Calculated properties

Q: What does PBE+D3 give for hcp Tb (space group P63/mmc)?
A: The V/N is 30.9 Å3/atom.
In experiments on Tb (P63/mmc), the volume is 31.97 Å³/atom (diffraction).